compound  symmetry  system  functional  average volume per atom [Å³/atom]  experiment
ordered Mg₀.₇₅Zn₀.₂₅Ge₂O₅  Pm  -  r²SCAN  10  -
Al₂K₂O₂STe  Pmm2  -  SevenNet-0 (machine-learned potential)  23  -
F₃TlYb  Pm3̄m  -  SevenNet-l3i5 (machine-learned potential)  18  -
GaMgZn  P6₃/mmc  -  GGA-PBEsol  17  -
In3Al2P3Sb2  Imm2  -0.5% uniaxial strain along [100]  r²SCAN  27  -
As₄Cd₂InV  I4̄  +1.5% biaxial strain in the (001) plane  r²SCAN  27  -
Ga₃Ir₂RuSc₃  P6̄2m  -  r²SCAN  17  -
rhombohedral BN  -  -  rVV10  9  BN (F-43m): volume 5.91 Å³/atom (diffraction)
CoHfNbSi₂  C2/m  -3% biaxial strain in the (010) plane  r²SCAN  14  -
Nb₂Rb₃S₁₁  C2/c  -  PET-OMAD-S (machine-learned potential)  27  Nb2Rb3S11 (P21/c): volume 27.43 Å³/atom (diffraction)
AuLi₂Sb  F4̄3m  +1.5% uniaxial strain along [110]  SevenNet-l3i5 (machine-learned potential)  18  unstrained AuLi2Sb (F-43m): volume 16.71 Å³/atom (diffraction)
AgCo₂Ni  P2₁/m  -  GGA-PBEsol  12  -
Tl2PbGe2Te4  C2/m  -  GGA-PBEsol  30  -
Al₃Fe₂Pt  P4/mmm  -1% uniaxial strain along [100]  r²SCAN  12  -
ordered Au₂HfSe₂.₅S₀.₅  Pm  -  GGA-PBEsol  24  -
La₂S₂Te  I4/mmm  -  GGA-PBEsol  29  -
C₁₈H₁₂N₂S₂  P1̄  -  HSE06+D3(BJ)  10  -
Cr₅Mn  Cmmm  -  r²SCAN  11  -
ordered CdSnS₀.₅Te₁.₅  P4/mmm  -  r²SCAN  28  -
BaPtSi₃  I4mm  -  r²SCAN  20  -
CoTeY₃  P2₁/m  -  GGA-PBEsol  25  -
Ca2Cd4Zn3Ga  P-4m2  -  MACE-MPA-0 (machine-learned potential)  23  -
La2TiScSe6  Fm-3m  at 1 GPa  CHGNet 0.3.0 (machine-learned potential)  25  -
S₂Sc₂Se  Immm  -  r²SCAN  23  -